DFT results

BaHfN2 (P4/nmm) by HSE06 => theoretical band gap 2.23 eV [measured: band gap = 2.17 eV (polycrystal, optical absorption edge)]
In2Cr3O12 (P213) by r²SCAN => net moment 0.00 μB per atom
BeSi4O9 (C2) by a search for surface states (r2SCAN) => theoretical semilocal surface band gap 6.35 eV
ZnBeGe2N4 (I-4) by r²SCAN => binding energy of a hydrogen-like donor 40.3 meV, orbital radius of a hydrogen-like donor 18.1 Å, static permittivity that screens a point charge 9.8
Pr3SmPd2Sn2O14 (Pmm2), neutral O vacancy, O-rich by r²SCAN => defect formation energy 2.42 eV
Cr2TiO8 (C2/m) by r2SCAN+rVV10 => volume 12.9 Å³ per atom
KPb3SnV3O12 (P-3) by r²SCAN => shear modulus 23 GPa, Young's modulus 58 GPa
Mg4Ni3O8 (I4/mmm) by HSE06 => volume 9.5 Å³ per atom
NiP2 (C2/c) by r²SCAN => volume 14.6 Å³ per atom
Li4SrAl2N4 (P21/c) by r²SCAN => bulk modulus 103 GPa
InWMoO4 (P1) by r²SCAN => net moment 0.00 μB per atom
CaHf2B6 (P6/mmm) by r²SCAN => shear modulus 193 GPa, Young's modulus 439 GPa
K2ReO4 (I4/mmm) by r²SCAN => theoretical band gap 0.06 eV
Sc5Pd4Pt5ZnSn4 (I-4) by r²SCAN => volume 17.8 Å³ per atom
PbMg3Ti4O12 (Im-3) by G0W0 with spin-orbit coupling => theoretical band gap 3.83 eV
La2O2(CO3) (C2/c) by r2SCAN+D4 => bulk modulus 116 GPa